Calculated properties

trigonal Nb2S2SeTe (P3m1), P3m1 order with 8% unlike pairs by PBE+D3(BJ) -> atomic volume 20.7 Å³ per atom
Fe2CoPd (P4/mmm) by PBEsol -> atomic volume 12.1 Å³ per atom
orthorhombic AuCu (Pmmn) by PBEsol -> atomic volume 14.3 Å³ per atom; vs experimental value: AuCu (P4/mmm): volume 14.39 Å³/atom (diffraction)
rhombohedral Bi2CoGeO6 (R3), -0.75% biaxial strain in the (0001) plane by LDA -> atomic volume 11.5 Å³ per atom
Li2Be2CTe (P4mm), at 5 GPa by PBE -> atomic volume 12.1 Å³ per atom
rhombohedral CGeSeSn (R3m), at 2 GPa by r2SCAN -> atomic volume 18.8 Å³ per atom
trigonal MgS8Zn7 (P3m1) by MACE-MPA-0 (machine-learned potential) -> atomic volume 20.6 Å³ per atom
hexagonal AlAsBN (P-6m2) by PET-MAD-S 1.6+D3(BJ) (machine-learned potential) (remark: doubtful: it relaxed to a cell whose proportions differ from the given one's by over 8%) -> atomic volume 15.8 Å³ per atom
rhombohedral AsBrZn2 (R3m) by LDA -> atomic volume 23.7 Å³ per atom
trigonal Se4SnTi (P3m1), +1.5% uniaxial strain along [0001] by LDA -> atomic volume 22.8 Å³ per atom
cubic AgNi2Sn (Fm-3m) by PET-OMat-S (machine-learned potential) -> atomic volume 14.7 Å³ per atom
hexagonal Mo2N7W5 (P-6m2), -2% uniaxial strain along [0001] by PBEsol -> atomic volume 10.0 Å³ per atom
cubic AlCu4Ti3 (Im-3m) by PBEsol -> atomic volume 13.7 Å³ per atom
AlB5N6 (P31m) by PBE -> atomic volume 6.6 Å³ per atom
ZnGeAl (P4mm) by PBEsol -> atomic volume 17.4 Å³ per atom
cubic perovskite cesium magnesium fluoride by WC -> atomic volume 14.7 Å³ per atom
cubic HfKLaO6Ti (F-43m), at 12 GPa by SevenNet-l3i5 (machine-learned potential) -> atomic volume 12.3 Å³ per atom
monoclinic HMoTi (Cm), -2% uniaxial strain along [001] by PET-OMAD-S (machine-learned potential) -> atomic volume 11.0 Å³ per atom
orthorhombic GeSi2 (Imm2), -0.8% biaxial strain in the (001) plane by PBEsol -> atomic volume 20.6 Å³ per atom
BaCaTi2O6 (Fm-3m) by PBEsol -> atomic volume 12.0 Å³ per atom
trigonal AsCdClSi (P3m1), at 4 GPa by rev-vdW-DF2 -> atomic volume 23.4 Å³ per atom
orthorhombic GeHf2Mn4Si3 (Pma2) by PBE -> atomic volume 13.8 Å³ per atom
monoclinic AlAsGa5N5 (Cm) by PBEsol -> atomic volume 13.0 Å³ per atom
tetragonal BaHf2O6Sr (P4/mmm), at 3 GPa by LDA -> atomic volume 13.4 Å³ per atom
SrCaHfZrO6 (F-43m), at 3 GPa by r2SCAN -> atomic volume 13.7 Å³ per atom
orthorhombic CoNi2Pd3 (Amm2), +3% biaxial strain in the (001) plane by PBE -> atomic volume 13.8 Å³ per atom
orthorhombic O4SnTa (Cmmm), at 3 GPa by PBE -> atomic volume 12.5 Å³ per atom
rhombohedral lanthanum zinc titanate (R-3), -3% biaxial strain in the (0001) plane by CHGNet 0.3.0 (machine-learned potential) -> atomic volume 12.2 Å³ per atom; vs experimental value: unstrained La2ZnTiO6 (P21/c): volume 12.33 Å³/atom (diffraction)
Na2ZnCr2O6 (Fdd2) by PBE+U -> atomic volume 14.8 Å³ per atom
trigonal AsGa2P (P3m1), -1.5% biaxial strain in the (0001) plane by LDA -> atomic volume 20.4 Å³ per atom
tetragonal scandium tantalate (P-4m2), at 2.5 GPa by PET-OMat-S (machine-learned potential) -> atomic volume 10.7 Å³ per atom
monoclinic Al3InO6 (Cm) by PBE -> atomic volume 10.7 Å³ per atom